Computed values

Within PBE+U, CaNb₅VO₁₆ in Amm2 is found to have an average volume per atom of 13.0 Å³/atom.
MgAs₂O₅ in Cmcm was studied in MACE-MPA-0 (machine-learned potential), where its average volume per atom equals 12.3 Å³/atom.
Within PET-OMAD-S+D3(BJ) (machine-learned potential), beta-indium(II) selenide in P6₃/mmc is found to have an average volume per atom of 27.5 Å³/atom.
KHgSb in P63/mmc (-4.5% uniaxial strain along [1-100]) was studied in PBEsol, where its average volume per atom equals 33.4 Å³/atom.
InB₂N₂Sb in P3m1 was studied in r2SCAN+D3(BJ), where its average volume per atom equals 12.0 Å³/atom.
Ag₃Zn₃Pb₂ in Pmm2 was studied in r²SCAN, where its average volume per atom equals 20.1 Å³/atom.
ZnTe (zinc telluride) in F-43m (under biaxial strain of -1.5% in the (001) plane) was studied in Stillinger-Weber (force field), where its average volume per atom equals 28.0 Å³/atom. In the lab, unstrained ZnTe (F-43m) shows a volume of 28.22 Å³/atom (diffraction).
Cd₃PBi in Cmme (under an applied pressure of 0.5 GPa) was studied in SevenNet-0 (machine-learned potential) (remark: doubtful: it relaxed to a cell whose proportions differ from the given one's by over 8%), where its average volume per atom equals 26.7 Å³/atom.
HfZrSn₂O₈ in Pm was studied in PET-OMat-S (machine-learned potential), where its average volume per atom equals 19.1 Å³/atom.
Within PBEsol, VO₂ (vanadium(IV) oxide) in I4/mmm (under biaxial strain of -1% in the (100) plane) is found to have an average volume per atom of 23.0 Å³/atom. Experiment gives unstrained VO2 (P21/c) a volume of 9.84 Å³/atom (diffraction).
Zn2SSe in P3m1 (+1.5% biaxial strain in the (0001) plane) was studied in revPBE+D3, where its average volume per atom equals 21.2 Å³/atom.
cubic perovskite lead titanium oxide was studied in MS2, where its average volume per atom equals 12.2 Å³/atom. Experiment gives PbTiO3 (P4mm) a volume of 12.67 Å³/atom (158 K, diffraction).
CaSn2Sb2 in I4/mmm (at 4 GPa) was studied in PET-OMat-S (machine-learned potential), where its average volume per atom equals 28.5 Å³/atom.
Within rev-vdW-DF2, B₆N₅P in P-62m is found to have an average volume per atom of 10.0 Å³/atom.
Within MACE-MPA-0+D3(BJ) (machine-learned potential), Ga₂NP in Pm (under biaxial strain of +1% in the (100) plane) is found to have an average volume per atom of 15.6 Å³/atom.
La2ScLuO6 in Pm (-0.5% uniaxial strain along [001]) was studied in PBE, where its average volume per atom equals 14.7 Å³/atom.
GeSi₂C₃ in P3m1 was studied in PBE, where its average volume per atom equals 11.1 Å³/atom.
ZnSnSeTe in P-6m2 was studied in LDA (remark: doubtful: it relaxed to a cell whose proportions differ from the given one's by over 8%), where its average volume per atom equals 30.3 Å³/atom.
Within r²SCAN, vacancy-ordered double perovskite rubidium hexabromostannate(IV) is found to have an average volume per atom of 34.5 Å³/atom.
In (indium metal) in R-3m was studied in PET-OMat-S (machine-learned potential), where its average volume per atom equals 28.1 Å³/atom. Experimentally, In (I4/mmm) has a volume of 25.49 Å³/atom (diffraction).
La₂YAlO₆ in Fm-3m was studied in LAK, where its average volume per atom equals 13.3 Å³/atom.
Within PET-OMat-S+D3(BJ) (machine-learned potential), BaSrTi₂O₆ (BST 50/50) in R3m (under biaxial strain of -1% in the (0001) plane) is found to have an average volume per atom of 12.4 Å³/atom.
Within MACE-MPA-0 (machine-learned potential), Mg₂Cu₂SiGeO₈ in Imm2 (under biaxial strain of +3.6% in the (100) plane) is found to have an average volume per atom of 10.7 Å³/atom.
Na₂TaNbO₆ in Fm-3m was studied in PBE, where its average volume per atom equals 12.6 Å³/atom.
Within MACE-MPA-0 (machine-learned potential), SrPbRu₂O₆ in I-42m is found to have an average volume per atom of 12.7 Å³/atom.
Ta5B6 in Cmmm was studied in PBEsol, where its average volume per atom equals 10.5 Å³/atom. Experiment gives it a volume of 10.61 Å³/atom (diffraction).
Within PBEsol, ZrTiSi4 in C2/m (+1.6% biaxial strain in the (100) plane) is found to have an average volume per atom of 15.5 Å³/atom.
rock-salt CdTe in Fm-3m (-0.5% biaxial strain in the (001) plane) was studied in PBE, where its average volume per atom equals 28.5 Å³/atom. Experiment gives unstrained CdTe (F-43m) a volume of 34.01 Å³/atom (diffraction).
Within GFN1-xTB (tight binding), GeSi₂ in P3m1 (ε_[0001] = +2%, uniaxial) is found to have an average volume per atom of 23.0 Å³/atom.
GeO₂ (germanium oxide) in P6₃/mmc was studied in PBEsol, where its average volume per atom equals 20.8 Å³/atom. In the lab, GeO2 (P42/mnm) shows a volume of 9.20 Å³/atom (diffraction).
Within SevenNet-0+D3(BJ) (machine-learned potential), SnGe₂O₆ in C222 is found to have an average volume per atom of 18.4 Å³/atom.
Within PBE, NiCu₇ in Cmmm (under an applied pressure of 12 GPa) is found to have an average volume per atom of 11.1 Å³/atom.